Simulation summary

MnFeNi4GaSi in P4/mmm, superlattice with a 1 + 1 repeat; HSE06; theoretical band-gap energy 0.00 eV
Zr2PdPtCu2In2 in P-4m2, superlattice with a 1 + 1 repeat; LDA (VWN); theoretical band-gap energy 0.00 eV
IrSn4 in Ccce; HSEsol; theoretical band-gap energy 0.00 eV; vs expt.: IrSn4 (I41/acd): band gap 0 eV (a metal, no gap)
PdAu in Fd-3m, superlattice with a 2 + 2 repeat; GGA-PBEsol; theoretical band-gap energy 0.00 eV
Fe3AlGe2 in P4/mmm; HSE12; theoretical band-gap energy 0.00 eV
TiFe2Al in P4/mmm; GGA-PBEsol; theoretical band-gap energy 0.00 eV
Sc2GeS in R-3m; optB88-vdW; theoretical band-gap energy 0.00 eV
TiTe in P-6m2; PBEsol+DMFT; theoretical band-gap energy 0.00 eV
BaPbTi2O6 in P4mm, superlattice with a 1 + 1 repeat; LDA; theoretical band-gap energy 1.88 eV
CdTiAl2 in P4/mmm; GGA-PBEsol; theoretical band-gap energy 0.00 eV
Rb2CuAuC4 in P4/mmm, superlattice with a 3 + 3 repeat; GGA-PBEsol; theoretical band-gap energy 1.75 eV
MoNi3 in P6_3/mmc; LDA; theoretical band-gap energy 0.00 eV
Sc2Se3 (scandium(III) selenide), two-dimensional crystal, two monolayers in the same orientation, selenium above scandium; HSE06+D3; theoretical band-gap energy 2.26 eV
Sc4Mn2Fe2Si3Ge in Pm, superlattice with a 4 + 4 repeat; HSEsol; theoretical band-gap energy 0.00 eV
Hf6CN in P312; HSE06; theoretical band-gap energy 0.00 eV
MoWPt2Pd2 in Pmm2, superlattice with a 2 + 2 repeat; r²SCAN; theoretical band-gap energy 0.00 eV
Li3AgH4Se2S2 in P2, superlattice with a 2 + 2 repeat; GGA-PBEsol; theoretical band-gap energy 2.27 eV
MgCuAgSnTe4 in P2, superlattice with a 2 + 2 repeat; r²SCAN; theoretical band-gap energy 0.00 eV
Mn2SSe2, sheet, two layers, parallel, Se over S; rVV10; theoretical band-gap energy 0.00 eV
SrAuSnPb in C2/m, 2 + 2 superlattice; GGA-PBEsol; theoretical band-gap energy 0.00 eV
Nb6AlSb in Pm-3, superlattice with a 1 + 1 repeat; OFR2; theoretical band-gap energy 0.00 eV
Ba2CuAgSb2 in P-6m2, superlattice with a 1 + 1 repeat; SOGGA; theoretical band-gap energy 0.00 eV
Co2Ni2In2BiSb in Pm, superlattice with a 1 + 1 repeat; GGA-PBEsol; theoretical band-gap energy 0.00 eV
CeS2 in Fm-3m; LDA+SOC; theoretical band-gap energy 0.64 eV
HfBiTe, two-dimensional crystal, two monolayers in the same orientation, tellurium above hafnium; SG4; theoretical band-gap energy 0.00 eV
Mn2CoIrPt4 in P4/mmm, 1 + 1 superlattice; PBEsol+DMFT; theoretical band-gap energy 0.00 eV
Mo3WS4Se4 in Pm; HSE06+D3; theoretical band-gap energy 1.50 eV
Hf2Sn in I4/mmm; HSE06; theoretical band-gap energy 0.00 eV
SrMgBi in I4/mmm; HSE06; theoretical band-gap energy 0.00 eV
Rb2MnCl4 (rubidium tetrachloromanganate(II)) in I4/mmm; DD-r²SCANH (remark: not the ground state); theoretical band-gap energy 6.21 eV
Ni2B (dinickel boride) in I4/mcm; LDA; theoretical band-gap energy 0.00 eV; vs expt.: band gap 0 eV (metallic, no gap)
GaVO4 (gallium vanadate) in I-4; DSH; theoretical band-gap energy 7.75 eV